DFT results

In the lab, AlAs (F-43m) shows a volume of 22.67 Å³/atom (diffraction). MACE-MPA-0 (machine-learned potential) predicts that zinc-blende AlAs in F-43m has a volume per atom of 23.4 Å^3/atom.
PBEsol predicts that Ge₂N₄O₂SiTi in #1 has a volume per atom of 14.0 Å^3/atom.
MACE-MPA-0+D3(BJ) (machine-learned potential) predicts that CdCl₆Hf in #146 has a volume per atom of 27.0 Å^3/atom.
PBEsol predicts that O₄TiV in #65 has a volume per atom of 10.0 Å^3/atom.
PBEsol predicts that Al2Ga4P2As3Sb in Cm has a volume per atom of 22.8 Å^3/atom.
SevenNet-0 (machine-learned potential) gives Ag₄Li₄OS₃ in #44 a volume per atom of 20.7 Å^3/atom.
PBE+D3(BJ) predicts that Hf₂S₆Zr in #12 has a volume per atom of 21.6 Å^3/atom.
PBE+D3(BJ) predicts that Ga2TeSe in R3m has a volume per atom of 27.1 Å^3/atom.
When BN (F-43m) is measured, the volume is 5.91 Å³/atom (diffraction). LDA gives BN in #187 a volume per atom of 8.5 Å^3/atom.
PBEsol predicts that ordered ZrSi₀.₅Ge₀.₅ in #31 has a volume per atom of 17.8 Å^3/atom.
PET-OMat-S (machine-learned potential) gives Al₃MgSi₈ in #166 a volume per atom of 18.1 Å^3/atom.
PET-OMAD-S (machine-learned potential) predicts that CNNbTa in #156 has a volume per atom of 10.7 Å^3/atom.
PET-MAD-S 1.6+D3(BJ) (machine-learned potential) predicts that BiSb₃Se₂Te₄ in #8 has a volume per atom of 31.4 Å^3/atom.
SevenNet-0 (machine-learned potential) gives CMoSiW in #157 a volume per atom of 12.9 Å^3/atom.
When CdO3Ti (Pna21) is measured, the volume is 11.03 Å³/atom (diffraction). MACE-MPA-0 (machine-learned potential) predicts that CdO₃Ti in #161 has a volume per atom of 11.8 Å^3/atom.
PBEsol predicts that Hf₆O₁₆SnZr in #38 has a volume per atom of 10.9 Å^3/atom.